With DFT (r2SCAN), we obtain for intermetallic CaIrSn (P4/nmm) a lattice parameter a of 4.424 angstrom, a lattice parameter c of 7.090 angstrom, a ρ of 8.401 g/cm3, an average nearest-neighbour interatomic distance of 2.823 angstrom, a smallest first-neighbour distance of tin of 2.686 angstrom and a distance from Sn to its farthest first-shell neighbor of 2.686 angstrom.
With GAM, we obtain for intermetallic Ti5Pb (Cmmm) an electronic DOS in a window of about ±0.2 eV centered on the Fermi energy of 1.332 states/eV per atom.
With hybrid DFT (HSE06), we obtain for intermetallic TiIrRhIn (I-4m2) ((001)-plane biaxial strain: +1%) (remark: without LO-TO splitting) a highest phonon wavenumber at q = 0 (without LO–TO splitting) of 238 cm^-1.
Calculations on KBrCl2 (R-3m) (under +3% shear between [1-100] and [0001]) with DFT (PBEsol) yield a total energy per atom referenced to zero strain of 0.032 meV atom⁻¹ and a τ_shear of 0.009 GPa.
Calculations on NaYAs2O7 (C2) with SevenNet-l3i5 (machine-learned potential) yield a softest optical mode frequency at q = 0 (negative if unstable) of -30.72 cm^-1.
With HISS, we obtain for SnSi4 (tin silicide) (I-4m2) a calculated direct band gap of 0.968 eV.
With DFT (PBEsol), we obtain for Au2S (gold sulfide) (P2_1/m) a mean first-shell distance at the Au site of 2.485 angstrom.
Calculations on LaAg2GeSi (I4mm) ((001)-plane biaxial strain: +2.4%, cell clamped out of plane) with DFT-LDA yield an electronic DOS in a window of about ±0.2 eV centered on the Fermi energy of 0.291 states/eV per atom.
With mBEEF, we obtain for Cd3SnSe4 (cadmium tin selenide) (I-42m) (+2% [100] uniaxial strain) a total energy per atom referenced to zero strain of 0.647 meV atom⁻¹ and a uniaxial stress (+ tensile, − compressive) of 0.391 GPa.
With DFT (PBEsol), we obtain for Cd5PbSe6 (cadmium lead selenide) (C2/m) a ρ of 7.417 g/cm3, an average nearest-neighbour interatomic distance of 2.781 angstrom, a lattice parameter a of 6.977 angstrom, a b of 12.09 angstrom, a lattice parameter c of 6.988 angstrom and a β angle of the conventional unit cell of 109.3 °.
Calculations on TlInCl3 (thallium indium chloride) (R3) with DD-r²SCANH yield a calculated band gap of 3.61 eV.
With rVV10, we obtain for CuSiO3 (Pmma) (-1.5% [010] uniaxial strain) (remark: not the ground state) a V/N of 11.7 Å³ per atom. Experiment gives unstrained CuSiO3 (R-3) a volume of 15.50 Å³/atom (diffraction).
Calculations on CsLiNiF6 (cesium lithium nickel fluoride) (P312) with DFT (PBEsol) (remark: without LO-TO splitting) yield a highest phonon wavenumber at q = 0 (without LO–TO splitting) of 640 cm^-1.
Calculations on Sc3Al2AgSe8 (scandium aluminum silver selenide) (R3m) with SCAN+rVV10 yield a heat of formation of -1.36 eV per atom.
Calculations on Sr3Ag2Cd2P4 (strontium silver cadmium phosphide) (P-3m1) with rMS-RPBEl (remark: doubtful: it includes the strain energy of another functional's geometry) yield a heat of formation of -0.67 eV per atom.
With DFT (r2SCAN), we obtain for TiPtCu4 (F-43m) an e-ph coupling constant of 0.115 and an electron MFP at 300 K of 15.50 nm.